{"compound": "PtAgF6", "space_group": "R-3", "method": "PET-MAD-S 1.6 (machine-learned potential)", "frequency of the lowest Γ-point optical mode (negative values denote imaginary frequencies) [cm^-1]": 86.42}
{"compound": "Sr2SnO4", "space_group": "P42/ncm", "system": "+1% uniaxial strain along [001], other dimensions held", "method": "PBEsol", "strong optical absorption onset E_onset at 10 μm⁻¹ [eV]": 3.970, "reflectivity R(λ = 589 nm) [%]": 12.66, "refractive index at 589 nm": 2.105, "extinction coefficient at 589 nm": 0.000, "refractive index at 193 nm": 2.255, "extinction coefficient at 193 nm": 0.946}
{"compound": "SrRuFeO6", "space_group": "P-31m", "method": "r²SCAN", "remark": "not the ground state", "mass per unit volume [g/cm³]": 4.818, "mean distance to the closest neighbouring atom [angstrom]": 1.953, "a [angstrom]": 5.068, "cell parameter along the c axis [angstrom]": 10.55}
{"compound": "ZnTe", "space_group": "P6_3/mmc", "system": "at 4 GPa", "method": "AM05", "volume per atom [Å^3/atom]": 26, "lab value": "ZnTe (F-43m) at ambient pressure: volume = 28.08 Å³/atom (diffraction)"}
{"compound": "Co3PdNi2", "space_group": "P2/m", "method": "r²SCAN", "v_L (polycrystal) [km s⁻¹]": 5.566, "speed of sound (shear waves, polycrystal) [km s⁻¹]": 2.634, "Debye temperature Θ_D from the average sound velocity [K]": 390.6}
{"compound": "ZrAuAl", "space_group": "Pnma", "method": "PET-MAD-S 1.6 (machine-learned potential)", "compression modulus [GPa]": 131}
{"compound": "C2Cl16Si6", "space_group": "P-1", "system": "at 1.5 GPa", "method": "GW (G0W0 from r²SCAN)", "computed lowest direct band-gap energy E_dir [eV]": 7.308}
{"compound": "ordered HgSnS1.5Te0.5", "space_group": "Cm", "method": "PBEsol", "reflectivity R(λ = 589 nm) [%]": 47.38, "refractive index at 589 nm": 3.726, "extinction coefficient at 589 nm": 2.447, "refractive index at 193 nm": 1.174, "extinction coefficient at 193 nm": 1.769}